Calculated properties

Q: What does LDA give for the lonsdaleite-type elemental tin (0001) surface (H-terminated 7.7 Å slab)?
A: The vacuum work function is 4.80 eV.

Q: What does mBJ give for Ca12N4As3P (space group Pm)?
A: The effective mass of electrons is 0.48 m_e.

Q: What does WC give for Al substituting for Zn in CdZnSSe (space group P3m1) (1 in 9)?
A: The calculated largest E_g near the Fermi energy is 0.576 eV and the calculated HOMO-LUMO gap is 0.000 eV.
Experiment gives Cd0.5Zn0.5S0.5Se0.5 (wurtzite, P63mc) a band gap of 2.45 eV (film, 300 K, optical transmission).

Task: estimate the revTPSS result for HfGeO4 (space group Cmmm).
Answer: calculated band-gap energy 1.55 eV

Task: estimate the GGA-PBEsol result for an Al-for-Zn substitution (Al_Zn) in Cd₃ZnS₄ (space group No. 215) (1 of 4 replaced).
Answer: calculated largest E_g near the Fermi energy 1.126 eV and calculated HOMO-LUMO gap 0.000 eV

Q: What does GGA-PBEsol give for the (100) surface of HfZrO4 (space group Cmmm) (6.8 Å film)?
A: The ionization potential (IP) is 7.43 eV.

Q: What does GGA-PBE give for Si3Ge5 (space group P-43m) (remark: doubtful)?
A: The alloy formation energy referenced to the Fd-3m phases of germanium and silicon is 26.53 meV atom⁻¹.

Q: What does GGA-PBE give for a Zn-for-Al substitution (Zn_Al) (next to 3 As and 1 P) in Al₂PAs (space group No. 160) (1 of 16 replaced) (remark: doubtful: the moment doesn't fit the electron count, so bands are partly filled on this k-mesh)?
A: The net μ_spin per cell is 0.556 Bohr magnetons and the highest spin moment of any atom is 0.065 Bohr magnetons.

Task: estimate the PET-OMat-S (machine-learned potential) result for V₃AsP₂ (space group No. 63).
Answer: Voigt–Reuss–Hill shear modulus 102.2 GPa, VRH Young's modulus 250.6 GPa, highest zone-center phonon frequency of the computed cell 375.5 cm-1 and VP–VAs mixing energy (P63/mmc endmembers as reference) 8.067 meV atom⁻¹

Q: What does r²SCAN+rVV10 give for the Pb₄TeSSe₂ (1 0 0) surface (space group No. 139) (film thickness 9.2 Å) (remark: doubtful: it includes the strain energy of another functional's geometry)?
A: The E_surf is 0.39 J m-2.

Q: What does r²SCAN give for a neutral W antisite on the Ti site (W_Ti) (site 1 of 2) in Ti₂W₃CN₄ (space group No. 156) (40-atom simulation cell)?
A: The near-Fermi-level density of states (DOS, window half-width ≈ 0.4 eV) is 0.302 states/eV per atom.

Task: estimate the PET-OMat-S (machine-learned potential) result for MnFeTe2 (space group P-3m1).
Answer: C44 44.80 GPa, Poisson's ratio ν_H in the Hill approximation 0.201, longitudinal acoustic velocity (polycrystalline average) 3.714 km/s, polycrystalline transverse sound velocity 2.273 km/s and Debye temperature from elastic constants 278.2 K

Q: What does PBE+D3(BJ) give for MoSSe (space group Cm)?
A: The average spacing between neighboring layers is 6.176 Å.

Task: estimate the RPBE result for the (11-20) surface of HfSiC2 (space group R3m) (8.3 Å film).
Answer: CBM depth below vacuum 2.86 eV

Q: What does LDA give for Ta₂Nb₃VN₆ (space group No. 143)?
A: The near-Fermi-level density of states (DOS, window half-width ≈ 0.4 eV) is 0.209 states/eV per atom and the Ta₅VN₆–Nb₅VN₆ mixing energy (P-6 endmembers as reference) is 4.368 meV atom⁻¹.

Q: What does rVV10 give for the Y₂Sc₃AlN₆ (0 1 0) surface (space group No. 12) (film thickness 9.7 Å)?
A: The ionization potential (IP) is 3.14 eV.